Simulation summary

Compound & Space group & Case & measured & Functional & Result \\
\hline
Ca4H6BrCl & C2/m, No. 12 & +1.5% [010] uniaxial strain & - & GGA-PBEsol & hole eff. mass (directional harmonic avg.) 0.205 m_0; ΔE vs. the undeformed cell 0.532 meV atom⁻¹; uniaxial normal stress (compression negative) 1.093 GPa \\
IrSb3Se3S5 & Cm & - & - & rSCAN & density of states N(E) averaged over approximately EF ± 0.4 eV 0.393 states/eV per atom \\
SrWO4 & I41/amd & - & - & r²SCAN & elastic stiffness coefficient c33 148.4 GPa; elastic stiffness coefficient c44 22.61 GPa; Poisson's ratio νH in the Hill approximation 0.345; longitudinal acoustic velocity (polycrystalline average) 4.294 km/s; polycrystalline shear wave velocity 2.087 km/s; Debye temperature (elastic) 271.4 K \\
Ga2Al2NP3 & Cm, No. 8 & ε_biax = +2% in the (100) plane & - & GFN1-xTB (tight binding) & cell volume per atom 20.0 A^3/atom \\
Sc3InGa2Al4P10 & C2, No. 5 & - & - & r²SCAN & hole eff. mass (directional harmonic avg.) 0.959 m_0 \\
orthorhombic tridymite (SiO2) & C2221 & -2% uniaxial strain along [100] & SiO2 (amorphous): electron mass 0.5 m_e (film, tunnelling effective mass, thermally grown thin oxide, Fowler-Nordheim tunnelling) & r²SCAN & electron effective mass 0.55 m_0 \\
MgZrPdIn & F-43m, No. 216 & - & - & r²SCAN & heat of formation -0.48 eV atom⁻¹ \\
Hg6TeS5 & P31m & - & - & Stillinger-Weber (force field) & lowest q = 0 optical phonon frequency ν_opt (minus sign if imaginary) 50.65 1/cm \\
HfRh6Au2 & Immm, No. 71 & - & - & r²SCAN & crystallographic density Dx 14.50 g/cm^3; mean nearest-neighbor separation 2.721 Å; lattice parameter a 3.882 Å; b-axis length 8.372 Å; length of lattice vector c 8.384 Å; mean distance d_avg of the 12 nearest atoms from the Hf site 2.754 Å \\
B2 RuGa & Pm-3m & +0.75% biaxial strain in the (001) plane & unstrained RuGa (Pm-3m): volume 13.64 Å³/atom (diffraction) & r²SCAN & cell volume per atom 13.6 A^3/atom \\
C10H10FeN4O10 & P-1, No. 2 & - & - & HSE & computed E_gap 2.44 eV \\
cubic BaFeO3 & Pm-3m, No. 221 & +2.4% [001] uniaxial strain & unstrained BaFeO3 (cubic perovskite, Pm-3m): saturation moment per atom 0.7 μB (powder, in a saturating field, magnetisation) & HSE & net magnetic moment μ 0.80 μB per atom \\